{"compound": "tetradymite-type Sb2SeTe2", "space_group": "No. 166", "system": "sheared by +6.75% between the [1-100] and [0001] axes", "lab value": "unstrained Sb2SeTe2 (R-3m): band gap 0.34 eV (296 K, optical transmission)", "method": "HSE06+D3(BJ)", "remark": "doubtful: the gap is so narrow that the bands may be crossed or inverted", "calculated band gap [eV]": 0.03}
{"compound": "tetragonal Cs2Sr2SbAs", "space_group": "No. 99", "method": "PBEsol", "formation energy [eV per atom]": -0.80}
{"compound": "rhombohedral Pb4CdSTe4", "space_group": "No. 166", "system": "+3% strain applied along the [1-100] axis", "method": "MACE-MPA-0 (machine-learned potential)", "energy relative to the unstrained cell [meV/atom]": 3.243, "uniaxial stress, positive in tension [GPa]": 1.022}
{"compound": "rhombohedral Al4BAs5", "space_group": "No. 160", "method": "GFN1-xTB (tight binding)", "remark": "without LO-TO splitting", "highest zone-center phonon frequency [cm⁻¹]": 580}
{"compound": "trigonal Pt2Fe7", "space_group": "No. 162", "method": "r2SCAN", "remark": "doubtful: the cells may be in different spin or electronic states, so their differences needn't come from the stated change", "volume [Å³ per atom]": 13.1}
{"compound": "orthorhombic HfZr2Pt3Ni3Zn3", "space_group": "No. 44", "method": "HSE12s", "calculated band gap [eV]": 0.00}
{"compound": "LaSbO4", "space_group": "C2/c", "method": "r2SCAN", "mean distance from the Sb site to its 6 nearest neighbours [Å]": 2.025}
{"compound": "tetragonal K4Na4SOSe2", "space_group": "No. 107", "method": "LDA", "mean electron effective mass [electron masses]": 0.26}
{"compound": "BaInAlTe4", "space_group": "P4/nbm", "method": "PBEsol", "elastic constant C13 [GPa]": 13.08, "elastic constant C33 [GPa]": 52.96, "elastic constant C44 [GPa]": 11.39, "Poisson's ratio (Hill average)": 0.269, "longitudinal speed of sound in a polycrystal [km/s]": 2.753, "transverse speed of sound in a polycrystal [km/s]": 1.548}
{"compound": "Hf2NbGa", "space_group": "P4/mmm", "method": "r2SCAN", "resistivity from phonons at 300 K (in the basal plane) [μΩ cm]": 32.67, "resistivity from phonons at 300 K (along c) [μΩ cm]": 102.5, "electron-phonon coupling constant λ": 0.853, "electrons' mean free path at 300 K [nm]": 2.408}
{"compound": "rhombohedral GaAlO2", "space_group": "No. 166", "method": "HSE06", "lowest optical phonon at the zone centre (negative if imaginary) [cm⁻¹]": 119.6}
{"compound": "orthorhombic NbRuIrMo", "space_group": "No. 47", "method": "LAK", "remark": "doubtful: it includes the strain energy of another functional's geometry", "formation energy [eV per atom]": -0.23}